Calculated properties

compound	space group	case	functional	remark	result	measured
PtNi5	Cmmm	-	DFT-r2SCAN	-	lowest zone-center optical phonon frequency (negative if imaginary) 139.4 cm-1	-
B20 RuGe	P213	+1% uniaxial strain along [110]	B3PW91	doubtful	calculated minimum direct band gap 1.047 eV	unstrained RuGe (B20 cubic, P213): band gap = 0.15 eV (ceramic, electrical resistivity)
orthorhombic gold manganese zirconium selenide (Au2MnZrSe4)	Fmm2	-	DFT-r2SCAN	-	formation energy -0.63 eV atom⁻¹	-
rhombohedral Sr-Pt-Zn compound SrPtZn2	R3m	-	DFT-PBEsol	-	formation energy -0.52 eV atom⁻¹	-
MgCdZnTe3	Imm2	-	PET-MAD-S 1.6 (machine-learned potential)	-	average volume per atom 32.3 A^3/atom	-
tetragonal Ag2CuSbSe4	I-42m	-	BEEF-vdW	-	average volume per atom 27.4 A^3/atom	-
trigonal tin selenide (SnSe)	P3m1	-	PET-OMAD-S (machine-learned potential)	doubtful: it includes the strain energy of another functional's geometry	formation energy -0.34 eV atom⁻¹	SnSe (SOL-B): formation enthalpy = -22.6 kcal/mol (298 K)
rhombohedral magnesium platinum germanide (Mg3Pt3Ge)	R-3m	-	DFT-PBEsol	-	average volume per atom 17.0 A^3/atom	-